Sr2H2ClBr (P4mm), +1.6% uniaxial strain along [100] | GW (G0W0 from LDA) | theoretical VBM–CBM gap 5.92 eV
Mn3SnO (P-4m2) | optB88-vdW | DOS within ~0.4 eV of E_F 0.822 states/eV per atom | largest atomic spin magnetic moment 3.782 μ_B
Sb2S3 (C2/m) | PBE+D3(BJ) | V/N 24.1 Å3/atom; vs experimental value: Sb2S3 (Pnma): volume = 24.38 Å³/atom (293 K, diffraction)
monoclinic Sn4Se5S3 (Cm), +4.5% axial strain along [001] at fixed cross-section | PBE+D3(BJ) | average distance from each atom to its closest neighbor 2.654 Å | distance from sulfur to the closest atom in its first coordination shell 2.605 Å | distance from sulfur to the furthest atom in its first coordination sphere 2.623 Å
TiNbCo4 (F-43m), +3% biaxial strain in the (110) plane, other dimensions held | PBEsol | average distance from each atom to its closest neighbor 2.479 Å | distance from cobalt to the closest atom in its first coordination shell 2.317 Å | distance from cobalt to the furthest atom in its first coordination sphere 2.415 Å
cubic ZrO2 (Fm-3m) | WC | orientationally averaged effective hole mass (harmonic average) 0.705 mₑ
tetragonal TiCoNiGa (P4mm) | r2SCAN (remark: doubtful: it includes the strain energy of another functional's geometry) | enthalpy of formation -0.43 eV/atom
tetragonal CdTeMoO6 (P-421m), under biaxial strain of -3% in the (001) plane | rev-vdW-DF2 (remark: doubtful) | orientationally averaged effective hole mass (harmonic average) 1.823 mₑ
C14 ZrMn2 (P63/mmc), spins ferromagnetic | PBEsol | DOS within ~0.4 eV of E_F 1.271 states/eV per atom | spin polarization P close to the Fermi level 13.73 % | largest atomic spin magnetic moment 0.875 μ_B
cubic GaN | PET-OMat-S (machine-learned potential) (remark: without LO-TO splitting) | top zone-centre optical mode 513 1/cm; vs experimental value: highest zone-centre phonon = 552 cm⁻¹
cubic perovskite PbHfO3, at 4 GPa | PBE | V/N 14.0 Å3/atom; vs experimental value: PbHfO3 (Pbam) at ambient pressure: volume = 14.10 Å³/atom (100 K, diffraction)
orthorhombic Ni2Ge, under biaxial strain of -1.5% in the (001) plane | PBEsol | V/N 11.4 Å3/atom
tetragonal Mn2Pd3Ni3 (P-4m2) | MACE-MPA-0 (machine-learned potential) | elastic tensor component C44 93.15 GPa | isotropic Poisson ratio (VRH) 0.309 | polycrystalline P-wave velocity 5.161 km s⁻¹ | transverse sound velocity v_t of the polycrystalline aggregate 2.715 km s⁻¹ | Debye temperature Θ_D from the average sound velocity 380.1 K
GeSi3O8 (P-4) | MACE-MPA-0 (machine-learned potential) | V/N 15.9 Å3/atom
In3GaTe4, nanosheet | BLYP | conduction band minimum below the vacuum level 3.78 eV
rhombohedral TaW4 (R-3m) | PBE | theoretical VBM–CBM gap 0.00 eV
LaScO3 (R-3c) | HSEsol | theoretical VBM–CBM gap 5.79 eV; vs experimental value: LaScO3 (Pnma): band gap = 6.0 eV (onset of optical conductivity)
tetragonal B2AsSb (P-4m2), under biaxial strain of -1% in the (001) plane | PBE | strain perpendicular to the (001) plane 0.527 %
Sc2YAlSb4 (Pmmm), at 5 GPa | PBEsol | a 4.009 Å | b lattice parameter 5.796 Å | c 8.184 Å | density ρ 6.050 g/cc | average distance from each atom to its closest neighbor 2.821 Å | ⟨d_NN⟩ (Sb site, 6-fold coordination) 2.877 Å
tetragonal GeSi2 (I-4m2) | LDA | lowest optical phonon frequency at Γ (imaginary shown as negative) 99.47 1/cm
orthorhombic MoNbCN (Pmm2) | SCAN | theoretical VBM–CBM gap 0.00 eV
RbCuMnS2 (I-4m2), -4.5% biaxial strain in the (001) plane | PBE | net magnetization 1.00 μ_B/atom
trigonal MgZn3O4 (P3m1), under biaxial strain of -0.8% in the (0001) plane | r2SCAN | effective mass of electrons 0.25 mₑ
trigonal CdGeNP (P3m1) | PBE | enthalpy of formation 0.11 eV/atom
orthorhombic LiAlTi2O6 (Pmm2) | LAK (remark: doubtful: the cells may differ in a second way, such as a distortion that only some of them made, so their differences needn't come from the stated change) | orientationally averaged effective hole mass (harmonic average) 3.521 mₑ
TiSiO4 (P-3m1), on the lattice of GeSiO4 | PBEsol | effective mass of electrons 1.11 mₑ
ZrNiSi2 (Pmn21) | PBEsol | a 3.849 Å | b lattice parameter 5.644 Å | c 5.177 Å | density ρ 6.086 g/cc | average distance from each atom to its closest neighbor 2.443 Å
monoclinic PtNi3Al4 (Pm) | PBE (remark: without LO-TO splitting) | top zone-centre optical mode 375 1/cm
Nb2InC MAX phase (P63/mmc) | optB86b-vdW | theoretical VBM–CBM gap 0.00 eV; vs experimental value: band gap = 0 eV (a metal, no gap)
cubic Mn3AlC (Pm-3m), AFM stacking of FM (111) layers | PBE | V/N 11.1 Å3/atom
tetragonal Sn2SbNbO6 (P4/mmm) | rSCAN | DOS within ~0.2 eV of E_F 0.218 states/eV per atom
trigonal CdZnSSe (P3m1) | PBE | theoretical minimum vertical band gap 0.859 eV; vs experimental value: Cd0.5Zn0.5S0.5Se0.5 (wurtzite, P63mc): band gap = 2.43 eV (film, 300 K, optical transmission)